First-principles data

GaMoSbSe₅ in P3̄, no. 147 was studied in r2SCAN+rVV10, where its energy relative to competing phases equals 65 meV per atom, its cohesive energy (E_coh) equals 3.69 eV/atom and its density of states at the Fermi level equals 0.08 per eV per atom.
Within r2SCAN, Nd2Mn2AlGeSi2 in Amm2 is found to have a density ρ of 5.89 g/cm³ and a density of states at the Fermi level of 0.402 per eV per atom.
Within r2SCAN+U+rVV10, Mn(O2)(SO4)·4H2O in C2/c is found to have a density ρ of 2.32 g/cm³.
Sr₁₁Ru₁₀O₃₃ in P1̄, no. 2 was studied in r2SCAN, where its density ρ equals 6.19 g/cm³, its energy relative to competing phases equals 18 meV per atom and its cohesive energy (E_coh) equals 5.32 eV/atom.
Within r2SCAN, Mn₂CuAl₃ in P4/mmm, no. 123 is found to have a density ρ of 5.21 g/cm³, an energy relative to competing phases of 2 meV per atom, a cohesive energy (E_coh) of 3.82 eV/atom and a density of states at the Fermi level of 0.36 per eV per atom.
ordered Sb₂Te₁.₅Se₁.₅ in Cm, no. 8 was studied in r2SCAN+rVV10, where its B0 equals 32 GPa.
Hf3VPd4Sn4 in P-43m was studied in r2SCAN, where its magnetic moment per atom equals 0.1 Bohr magnetons per atom.
Within r2SCAN, NiAu₄S₃ in C2/c, no. 15 is found to have a density ρ of 9.38 g/cm³, an energy relative to competing phases of 38 meV per atom and a cohesive energy (E_coh) of 3.57 eV/atom.
YZrO₂N in Ibca, no. 73 was studied in r2SCAN, where its enthalpy of formation equals -3.1 eV/atom.
Within r2SCAN, Ga₂TaO₅ in P1, no. 1 is found to have a cell volume per atom of 12 Å3/atom.
Within PBEsol+DMFT at 600 K with a fixed double counting, paramagnetic, RbTiTe₂ in R3̄m, no. 166 (double counting: fixed, bands: pbesol, kelvin: 600) is found to have an energy gap from paramagnetic DMFT of 0.0 eV, a correlation-induced mass enhancement calculated with DMFT of 1.92, a DMFT electronic specific heat coefficient per formula unit of 29.0 mJ/(mol K²), a DMFT long-time local moment along one axis in the paramagnetic state, maximum over sites of 0.79 μB and a largest instantaneous local magnetic moment along one axis from DMFT of 1.66 μB.
CoWO₄(CO₂) in Pc, no. 7 was studied in r2SCAN+U+rVV10, where its density ρ equals 3.85 g/cm³ and its energy relative to competing phases equals 199 meV per atom.
Within r2SCAN, In₂IrO₅ in Pc, no. 7 is found to have a density ρ of 8.63 g/cm³, an energy relative to competing phases of 87 meV per atom, a cohesive energy (E_coh) of 4.69 eV/atom and a density of states at the Fermi level of 0.16 per eV per atom.
Co₂Ru₅ in P6̄, no. 174 was studied in r2SCAN, where its maximum atomic magnetic moment μ_max equals 1.63 μB, its magnetization equals 0.00 T, its magnitude of the spin polarisation of the Fermi-level density of states equals 0.00 % and its lowest energy among non-FM spin configurations, referenced to FM equals -23 meV per magnetic atom.
AlN in Pa3̄, no. 205 was studied in r2SCAN, where its density ρ equals 3.40 g/cm³, its energy relative to competing phases equals 459 meV per atom and its cohesive energy (E_coh) equals 5.36 eV/atom. Measurements on AlN (P63mc) find a density of 3.3 g/cm³ (ceramic, 99% purity). Measurements on AlN (wurtzite, P63mc) find a cohesive energy of 5.8 eV per atom.
Within r2SCAN, Fe4Co4Si3 in I-4m2 is found to have a density ρ of 7.19 g/cm³, an energy relative to competing phases of 91 meV per atom, a cohesive energy (E_coh) of 4.98 eV/atom and a density of states at the Fermi level of 0.22 per eV per atom.
Li(CF₄)₃(PF₆) in R3, no. 146 was studied in r2SCAN+rVV10, where its enthalpy of formation equals -2.3 eV/atom.
Within r2SCAN, CoMn4FeN4 in Cmmm is found to have a shear modulus of elasticity of 103 GPa and a tensile modulus of 251 GPa.
Within HSE06, Pb₃Os₂O₈ in P2/m, no. 10 is found to have a magnetic moment per atom of 0.0 Bohr magnetons per atom.
SnAs₂Te₄ in R3̄m, no. 166 was studied in r2SCAN+rVV10, where its shear modulus of elasticity equals 25 GPa and its tensile modulus equals 60 GPa.
Within derived from DFT (r2SCAN), PtS in P42/m is found to have a band gap of the r2SCAN starting point for G0W0 of 0.48 eV.
LaFe₃O₆ in C2, no. 5 was studied in r2SCAN, where its magnetic moment per atom equals 0.0 Bohr magnetons per atom.
Within r2SCAN+rVV10, GaTe₃Cl₄ in P1, no. 1 is found to have a cell volume per atom of 32 Å3/atom.
YAu₂InSe₅ in P1̄, no. 2 was studied in r2SCAN+rVV10, where its density ρ equals 6.66 g/cm³, its energy relative to competing phases equals 37 meV per atom and its cohesive energy (E_coh) equals 3.93 eV/atom.
Within r2SCAN+rVV10, Y₃RuSb₆ in Pbcm, no. 57 is found to have a magnetic moment per atom of 0.0 Bohr magnetons per atom.
SrMnSi2O6 in C2/c was studied in r2SCAN+U, where its maximum atomic magnetic moment μ_max equals 4.26 μB, its magnetization equals 0.00 T and its lowest energy among non-FM spin configurations, referenced to FM equals -2.5 meV per magnetic atom.
Within r2SCAN+rVV10, TaO2(NO3) in Cmcm is found to have a calculated band gap of 1.4 eV.
The (100) surface of V4AlC4 in I4/m was studied in r2SCAN, where its E_vac − EF equals 4.3 eV.
Within r2SCAN, seifertite (SiO₂) in Pbcn, no. 60 is found to have a cell volume per atom of 8 Å3/atom. As measured, SiO2 (P3221) has a volume of 12.56 Å³/atom (298 K, diffraction).
In5AsP4 in P21 was studied in r2SCAN+rVV10, where its magnetic moment per atom equals 0.0 Bohr magnetons per atom.
Within r2SCAN, Si₄CN₄ in P2₁, no. 4 is found to have a calculated band gap of 5.0 eV.
ScMn₂GaGe in I4mm, no. 107 was studied in r2SCAN, where its maximum atomic magnetic moment μ_max equals 3.45 μB, its magnetization equals 0.00 T, its magnitude of the spin polarisation of the Fermi-level density of states equals 0.00 % and its lowest energy among non-FM spin configurations, referenced to FM equals -91 meV per magnetic atom.